- C8H26Al2N4 [P-1]: revM06 computed bandgap energy 6.7 eV
- ReMoSe4, atomically thin sheet, +1% uniaxial strain along the shortest lattice vector, other dimensions fixed: PBEsol E_vac − E_F 4.3 eV
- β-MoB [Cmcm], -1.6% uniaxial strain along [010]: PBEsol (remark: doubtful: the k-mesh, or the interpolation on it, may be too coarse) electronic DOS in a window of about ±0.2 eV centered on the Fermi energy 0.443 states/eV per atom, mean carrier speed at the Fermi energy 5.766 10⁵ m/s
- C5H4N2O2 [No. 11]: rVV10 atomic volume 10 Å³ per atom [observed: volume = 10.17 Å³/atom (293 K, diffraction)]
- Mg2C [Fm-3m], +1% uniaxial strain along [111]: PET-OMat-S (machine-learned potential) strain energy 0.373 meV per atom, σ (uniaxial, tension positive) 0.904 GPa
- MgNi6Ga [P4/mmm]: AM05 (remark: doubtful: it includes the strain energy of another functional's geometry) formation energy per atom -0.2 eV/atom
- Ir2V3Ti3 [No. 155]: HISS computed bandgap energy 0.0 eV
- Pb3Pd2 [No. 194]: r²SCAN atomic volume 24 Å³ per atom
- Ni4Zr3Ge4 [No. 71], +1.2% biaxial strain parallel to (001): PBEsol electronic DOS in a window of about ±0.4 eV centered on the Fermi energy 0.441 states/eV per atom, strain energy 4.155 meV per atom, average in-plane normal stress (+ tensile, − compressive) 3.937 GPa
- PdPtSi2 [P4mm], +1% uniaxial strain along [100], other dimensions held: HSE03 computed bandgap energy 0.0 eV
- Ga8P7Sb [I-42m], -0.8% biaxial strain in the (001) plane: HSE06 atomic volume 21 Å³ per atom
- ordered Hg0.25Zn0.75Se0.25Te0.75 [No. 38]: r²SCAN lattice parameter along the a axis 4.326 Å, b-axis length 8.670 Å, unit cell dimension c 12.26 Å, volumetric mass density 6.202 g/cc, mean NN distance 2.609 Å
- Cu2SiTe4 [No. 121]: MACE-MPA-0 (machine-learned potential) formation energy per atom -0.1 eV/atom
- Zn2AuCdY4 [No. 25]: MACE-MPA-0 (machine-learned potential) formation energy per atom -0.5 eV/atom
- Ti2RuNi2Ga5 [P4/mmm]: PET-OMat-S (machine-learned potential) atomic volume 14 Å³ per atom
- triclinic CaGe2O5: PBEsol atomic volume 11 Å³ per atom [observed: volume = 11.35 Å³/atom (diffraction)]